We ran r2SCAN+rVV10 on Li5BiS4 (P21/m) and found that its theoretical density is 3.36 g/cm³ and its atomisation energy per atom is 3.52 eV/atom. We ran r2SCAN on Pd5AuBi4 (Pmm2) (no spin) and found that its formation energy is -0.2 eV/atom. We ran r2SCAN on BeSiO6S (P2_12_12_1, No. 19) and found that its formation energy is -2.2 eV/atom. When PCl4 (Cm, No. 8) is calculated with r2SCAN+D4, the formation energy is -0.8 eV/atom. When KN2H2 (C2/m, No. 12) is calculated with r2SCAN, the net magnetic moment μ is 0.0 Bohr magnetons per atom. We ran HSE06 on AlYB2O6 (C2/c, No. 15) and found that its calculated band-gap energy is 7.8 eV. When the (100) surface of Sr2TiO4 (P21/c) is calculated with r2SCAN, the E_vac − E_VBM is 5.7 eV. Measurements on Cr2Fe3Si3O12 (Ia-3d) find a volume of 9.93 Å³/atom (diffraction). We ran r2SCAN+U on Cr2Fe3Si3O12 garnet and found that its mean atomic volume is 10 Å3/atom. We ran PBE on Cs4As2O7 (Cm, No. 8) and found that its mean atomic volume is 26 Å3/atom. When PtCo7 (Fm-3m, No. 225) is calculated with r2SCAN, the net magnetic moment μ is 1.7 Bohr magnetons per atom. When C2H2NCl2 (C2/m) is calculated with r2SCAN+D4, the theoretical density is 1.86 g/cm³ and the energy relative to the most stable decomposition products is 321 meV per atom. When VRuPt (I41/amd) is calculated with r2SCAN, the bulk modulus is 260 GPa.